First-principles data

| formula | symmetry | expt. | method | remark | result |
|---|---|---|---|---|---|
| Bi3O4Cl | #15 | - | optB86b-vdW | - | lattice parameter a 19.252 Å; b-axis lattice constant 5.690 Å; c 5.697 Å; lattice angle β 107.01 degrees |
| NbFeSb half-Heusler | - | a = 5.956 Å (300 K, powder XRD) | AM05 | - | lattice parameter a 5.879 Å |
| 2H-SnS2 | #164 | a = 3.649, c = 5.902 Å (single crystal, grown by chlorine vapor transport, 730-680 C, X-ray diffraction) | revPBE+D3 | - | lattice parameter a 3.655 Å; c 5.620 Å |
| Na2B8O13 | P21/c | - | r²SCAN0 | - | lattice parameter a 8.349 Å; b-axis lattice constant 17.709 Å; c 6.473 Å; lattice angle β 97.57 degrees |
| Zn2MoO4(SeO3) | #4 | - | vdW-DF3-opt2 | - | lattice parameter a 5.157 Å; b-axis lattice constant 8.309 Å; c 7.242 Å; lattice angle β 99.02 degrees |
| spinel CdCr2S4 | Fd-3m | a = 10.243 Å (spinel) | r²SCAN+D3 | D3 may have made this false | lattice parameter a 10.225 Å |
| delta′-LiAl3 | #221 | a = 4.01 Å (δ' (L1_2), precipitate in Al-Li alloys) | B3LYP | - | lattice parameter a 4.053 Å |
| pyrochlore Sn2Ta2O7 | - | a = 10.48 Å (pyrochlore) | GGA-PBEsol | - | lattice parameter a 10.604 Å |
| RbSc(SeO3)2 | #186 | a = 5.593, c = 12.233 Å (298 K, diffraction) | r²SCAN+rVV10 | - | lattice parameter a 5.615 Å; c 11.841 Å |
| 3R-CuInO2 | - | a = 3.292, c = 17.388 Å (diffraction) | BEEF-vdW | - | lattice parameter a 3.371 Å; c 17.608 Å |
| Magnéli phase W10O29 | - | a = 12.08, b = 3.782, c = 23.62 Å (polycrystal, powder X-ray diffraction, on the paper's own axes) | r²SCAN0 | - | lattice parameter a 11.969 Å; b-axis lattice constant 3.747 Å; c 23.575 Å; lattice angle β 94.18 degrees |
| AuBe5-type ZrNi5 | F-43m | a = 6.708 Å (powder, X-ray diffraction) | RPBE | - | lattice parameter a 6.763 Å |